Calculated properties

formula, space group, system, functional, remark, result, lab value
VGa₃, "I4/mmm, No. 139", -, r2SCAN+rVV10, -, bulk modulus 135 GPa, -
Ca2Y2Te5, P-3m1, -, r2SCAN+rVV10, -, volume 33.4 Å³ per atom, -
Ag₄Hg₄V₃O₁₂(AsO₄), "Cmc2₁, No. 36", -, DFT (r2SCAN), -, formation energy -1.29 eV per atom, -
ScPt4, P4/m, -, DFT (r2SCAN), -, formation energy -0.88 eV per atom, -
K₁₂Cd₆Te₁₁, "Cm, No. 8", -, r2SCAN+rVV10, -, energy above competing phases 45 meV/atom, -
Sc₃CO₂, "C2/m, No. 12", -, DFT (r2SCAN), -, formation energy -2.54 eV per atom, -
CuCoO₂, "C2/m, No. 12", -, "r2SCAN+U (on a learned potential's structures, which DFT didn't relax again where its forces were small, with any size correction from that potential's own relaxations)", here with no correction for the supercell's size, migration barrier for O by vacancies along the easiest path 1.21 eV, -
AlO₂H, "P6₃/mmc, No. 194", -, DFT (r2SCAN), -, volume 7.6 Å³ per atom, AlO2H (Pnma): volume = 7.38 Å³/atom (diffraction)
Ba3AgRu2O9, P63/mmc, (10-10) surface, DFT (r2SCAN), -, surface energy 0.68 J/m², -
2H-gallium antimonide, -, -, r2SCAN+rVV10, -, density 5.59 g/cm³; energy above competing phases 12 meV/atom; cohesive energy 3.09 eV/atom, "GaSb (F-43m): cohesive energy = 2.96 eV per atom (heats of formation); GaSb (sphalerite, F-43m): density = 5.619 g/cm³"
Ba₃Ni₂O₆, "I4/mmm, No. 139", -, DFT (r2SCAN), -, volume 14.9 Å³ per atom, -
Ir₈Pd₃Hg₄Ga₃Al₆, "Pmm2, No. 25", -, DFT (r2SCAN), -, formation energy -0.68 eV per atom, -
NaAsTe, "R3̄, No. 148", -, DFT (r2SCAN), -, bulk modulus 16 GPa, -
BiSb, R-3c, -, r2SCAN+rVV10, -, calculated band gap 0.00 eV, -
Ba₅Sn₄O₁₃ (001), "I4/mmm, No. 139", -, DFT (r2SCAN), -, ionization energy 3.94 eV, -
Y₂Zr₅N₈, "R3̄m, No. 166", -, DFT (r2SCAN), -, formation energy -1.82 eV per atom, -